Simulation summary

EuAu2Ge2 in I4/mmm by DFT-PBEsol → lattice parameter along the a axis 4.419 Å, c 10.34 Å, volumetric mass density 11.37 g/cm^3, mean nearest-neighbour distance 2.687 Å, shortest nearest-neighbor distance 2.443 Å; vs lab value: a = 4.473, c = 10.34 Å (single crystal, single-crystal X-ray diffraction)
SrGeSe3 in C2/m by DFT-r2SCAN → lattice parameter along the a axis 12.36 Å, unit cell dimension b 9.467 Å, c 4.844 Å, volumetric mass density 4.661 g/cm^3, mean nearest-neighbour distance 2.508 Å, β angle of the conventional unit cell 92.81 deg
Mo15Co in Pm-3m by DFT-r2SCAN → lattice parameter along the a axis 6.272 Å
BeZnTe2 in Pmn21, substitutional Se on the Te site (Se_Te) (next to 1 Be and 3 Zn), 1-in-16 replacement by DFT-r2SCAN → lattice parameter along the a axis 4.135 Å, unit cell dimension b 8.286 Å, c 5.861 Å, ⟨dNN⟩ (dopant site, 4-fold coordination) 2.429 Å, relative variation of the volume per atom -1.433 %
Au5In5Sn2Bi3 in R3m, substitutional Pt on the Au site (Pt_Au) (next to 3 Bi, 2 In and 3 Sn), doped with 6.67% platinum by DFT-r2SCAN → lattice parameter along the a axis 4.690 Å, c 60.49 Å, ⟨dNN⟩ (dopant site, 8-fold coordination) 2.887 Å, relative variation of the volume per atom -0.791 %
Ca2Zn2P3 in P-1, substitutional Se on the P site (Se_P) (next to 3 Ca and 4 Zn), 1-in-12 replacement by DFT-r2SCAN → lattice parameter along the a axis 4.069 Å, unit cell dimension b 7.837 Å, c 9.413 Å, ⟨dNN⟩ (dopant site, 7-fold coordination) 2.782 Å, relative variation of the volume per atom 1.384 %
TiMo3Se8 in Pmm2, As substituting for Se (site 3 of 4), 1 in 16 by r²SCAN+rVV10 → lattice parameter along the a axis 3.349 Å, unit cell dimension b 12.73 Å, c 5.837 Å, ⟨dNN⟩ (dopant site, 3-fold coordination) 2.521 Å, relative variation of the volume per atom -0.796 %
Ta5Mo in P-3m1, V substituting for Mo, 1 in 6 by DFT-r2SCAN → lattice parameter along the a axis 4.629 Å, c 5.677 Å, ⟨dNN⟩ (dopant site, 8-fold coordination) 2.821 Å, relative variation of the volume per atom -0.286 %
Zr3Ti3Ge2P in P-62m by DFT-r2SCAN → lattice parameter along the a axis 6.976 Å, c 3.742 Å
HfMn in Fd-3m by DFT-PBEsol → lattice parameter along the a axis 11.44 Å; vs lab value: a = 11.812 Å (Ti2Ni type)
Hg4ZnSe2Te3 in Cm by DFT-r2SCAN → lattice parameter along the a axis 7.737 Å, unit cell dimension b 4.467 Å, c 18.52 Å
AgNb3O8 in Cm, substitutional S on the O site (S_O) (site 7 of 8), 1-in-24 replacement by DFT-PBEsol → lattice parameter along the a axis 13.21 Å, unit cell dimension b 3.848 Å, c 7.270 Å, ⟨dNN⟩ (dopant site, 3-fold coordination) 2.446 Å, relative variation of the volume per atom 3.223 %
cinnabar-type HgTe, substitutional Bi on the Hg site (Bi_Hg), 1-in-12 replacement by DFT-r2SCAN → lattice parameter along the a axis 4.548 Å, c 10.73 Å, ⟨dNN⟩ (dopant site, 2-fold coordination) 3.101 Å, relative variation of the volume per atom -0.509 %
Ca2Pd3Zn in R-3m, substitutional Y on the Ca site (Y_Ca), 1-in-8 replacement by DFT-r2SCAN → lattice parameter along the a axis 5.598 Å, c 12.36 Å, ⟨dNN⟩ (dopant site, 16-fold coordination) 3.201 Å, relative variation of the volume per atom 0.037 %
Ba2IrO4 in I4/mmm, Se substituting for O (next to 1 Ir), 1 in 20 by DFT-r2SCAN → lattice parameter along the a axis 4.036 Å, c 13.72 Å, average distance from the dopant atom to the nearest neighboring atom 2.425 Å, relative variation of the volume per atom 4.061 %
WPd3 in I4/mmm by DFT-r2SCAN → lattice parameter along the a axis 3.854 Å, c 7.989 Å
Sr3Pt4Zn4 in I-43m, Ba substituting for Sr, 16.7% Ba by DFT-r2SCAN → lattice parameter along the a axis 7.832 Å, ⟨dNN⟩ (dopant site, 8-fold coordination) 3.285 Å, relative variation of the volume per atom 1.326 %
HfZrAsP in P63mc, substitutional Ti on the Zr site (Ti_Zr), 1-in-8 replacement by DFT-r2SCAN → lattice parameter along the a axis 3.726 Å, c 12.59 Å, ⟨dNN⟩ (dopant site, 6-fold coordination) 2.626 Å, relative variation of the volume per atom -0.923 %
ZrMn4In in F-43m, substitutional Nb on the Zr site (Nb_Zr), 1-in-4 replacement by DFT-PBEsol → lattice parameter along the a axis 6.849 Å, ⟨dNN⟩ (dopant site, 16-fold coordination) 2.849 Å, relative variation of the volume per atom -0.920 %
Zr5Ti5Ge6 in Amm2 by DFT-r2SCAN → lattice parameter along the a axis 5.365 Å, unit cell dimension b 13.45 Å, c 7.890 Å
C54-TiSi2, substitutional Li on the Ti site (Li_Ti), doped with 12.5% lithium by DFT-r2SCAN → lattice parameter along the a axis 4.753 Å, unit cell dimension b 8.250 Å, c 8.572 Å, ⟨dNN⟩ (dopant site, 10-fold coordination) 2.709 Å, relative variation of the volume per atom 0.292 %
ordered Si0.5Ge0.25Sn0.25 in P2/m by DFT-r2SCAN → lattice parameter along the a axis 7.081 Å, unit cell dimension b 4.062 Å, c 7.123 Å
ZrWN2 in P-6m2, H substituting for N (next to 2 W and 3 Zr), 1 in 16 by DFT-r2SCAN → lattice parameter along the a axis 3.626 Å, c 4.447 Å, ⟨dNN⟩ (dopant site, 5-fold coordination) 2.103 Å, relative variation of the volume per atom -0.771 %
BaSr2Zn in P4mm by DFT-r2SCAN → lattice parameter along the a axis 4.101 Å, c 10.54 Å, volumetric mass density 3.539 g/cm^3, mean nearest-neighbour distance 3.602 Å, shortest nearest-neighbor distance 3.388 Å
Nb2C in P-3m1 by DFT-PBEsol → lattice parameter along the a axis 3.108 Å, c 4.947 Å, volumetric mass density 7.940 g/cm^3, mean nearest-neighbour distance 2.179 Å, shortest nearest-neighbor distance 2.179 Å; vs lab value: a = 3.128, c = 4.974 Å (Mo2C type, pseudohexagonal), density = 7.85 g/cm³ (Mo2C type, x-ray)
Ti5Mo3Al4N4 in P3m1, Cd substituting for Al (site 1 of 4), 25% Cd by DFT-r2SCAN → lattice parameter along the a axis 2.995 Å, c 27.39 Å, ⟨dNN⟩ (dopant site, 12-fold coordination) 3.000 Å, relative variation of the volume per atom 2.495 %
CoNi3Al4 in P4/mmm, substitutional Fe on the Co site (Fe_Co), 1-in-8 replacement by DFT-r2SCAN → lattice parameter along the a axis 5.690 Å, c 2.894 Å, ⟨dNN⟩ (dopant site, 8-fold coordination) 2.460 Å, relative variation of the volume per atom 0.042 %
TaNi3Al2 in P4/mmm by DFT-r2SCAN → lattice parameter along the a axis 2.832 Å, c 9.332 Å, volumetric mass density 9.121 g/cm^3, mean nearest-neighbour distance 2.490 Å, mean nearest-neighbour (NN) distance of nickel for a coordination number of 8 2.540 Å
delta-Pd2Al3 in P-3m1, Ir substituting for Al (6-fold site), 1 in 18 by DFT-r2SCAN → lattice parameter along the a axis 4.238 Å, c 5.137 Å, ⟨dNN⟩ (dopant site, 6-fold coordination) 2.639 Å, relative variation of the volume per atom 0.567 %
GaAl2PAs2 in P3m1, Si substituting for P (next to 1 Al and 3 Ga), 1 in 8 by DFT-r2SCAN → lattice parameter along the a axis 3.969 Å, c 19.46 Å, ⟨dNN⟩ (dopant site, 4-fold coordination) 2.412 Å, relative variation of the volume per atom 0.470 %
BaHf2O5 in C2/m, S substituting for O (site 5 of 8), 1 in 30 by DFT-r2SCAN → lattice parameter along the a axis 18.29 Å, unit cell dimension b 4.103 Å, c 9.918 Å, average distance from the dopant atom to the nearest neighboring atom 2.378 Å, relative variation of the volume per atom 1.503 %
NiTi in P31m by DFT-r2SCAN → lattice parameter along the a axis 7.219 Å, c 5.321 Å, volumetric mass density 6.631 g/cm^3, mean nearest-neighbour distance 2.463 Å, mean nearest-neighbour (NN) distance of titanium for a coordination number of 7 2.584 Å; vs lab value: NiTi (phase not stated): density = 6450 kg/m³